NH4MnAs3S6 in R3 by r²SCAN and PBEsol+U -> elastic constant (C15) -2.3 GPa
VOF in P2_1 by r²SCAN+U (remark: without LO-TO splitting) -> top optical phonon 712 cm-1
GeTeSe in P2_1/m by r²SCAN+rVV10 -> mean phonon frequency (Ge) 132 cm-1, mean phonon frequency (Te) 91 cm-1, mean phonon frequency (Se) 131 cm-1
ZnSnAsP in Cc by r2SCAN meta-GGA -> electronic permittivity 11.9, ionic permittivity 2.25, refractive index 3.45, birefringence 0.078, reflectance below the gap 0.303, electronic polarisability 17.9 Å³ per formula unit
AlGeSe3 in P-31m, temp. 600 K by r²SCAN+rVV10 -> median speed (heat carriers along the worst direction) 1.7 km/s, median lifetime (heat carriers along the worst direction) 26 ps
SiSe in Cmc21 by HSE06+SOC -> undoped conductivity over relaxation time (a, 600 K) 0.00020 ×10¹⁸ per Ω m s, undoped conductivity over relaxation time (a, 900 K) 0.0093 ×10¹⁸ per Ω m s, undoped conductivity over relaxation time (b, 600 K) 0.00013 ×10¹⁸ per Ω m s, undoped conductivity over relaxation time (b, 900 K) 0.0056 ×10¹⁸ per Ω m s, undoped conductivity over relaxation time (c, 600 K) 0.00074 ×10¹⁸ per Ω m s, undoped conductivity over relaxation time (c, 900 K) 0.035 ×10¹⁸ per Ω m s
Y2Ag2SeS3 in Cm by r2SCAN meta-GGA -> powder d 5.94 pm/V, largest d with pump and harmonic polarised alike 11.8 pm/V, Miller ratio 0.025 pm/V
Ca3In2As4 in Pnnm by r²SCAN and r²SCAN+rVV10 -> electronic permittivity 10.4, ionic permittivity 8.93, refractive index 3.22, birefringence 0.086, reflectance below the gap 0.277, electronic polarisability 41.5 Å³ per formula unit
Rb2NaMnO4 in P21/m by r²SCAN+U -> isochoric specific heat at 298 K 0.525 J/(g K)
ZnBeSe2 in Cm by r2SCAN meta-GGA -> electronic permittivity 5.93, ionic permittivity 2.57, refractive index 2.44, birefringence 0.041, reflectance below the gap 0.175, electronic polarisability 11.8 Å³ per formula unit
Na2PdC2 in P-3m1 by r2SCAN meta-GGA (remark: without LO-TO splitting) -> top optical phonon 1886 cm-1; vs lab value: highest zone-centre phonon = 1862 cm⁻¹ (powder, Raman)
MnP-type PdGe in Pnma by r2SCAN meta-GGA -> phonon-limited resistivity at 300 K 15 μΩ cm; vs lab value: PdGe (Pnma): resistivity = 30 μΩ cm (film, 295 K)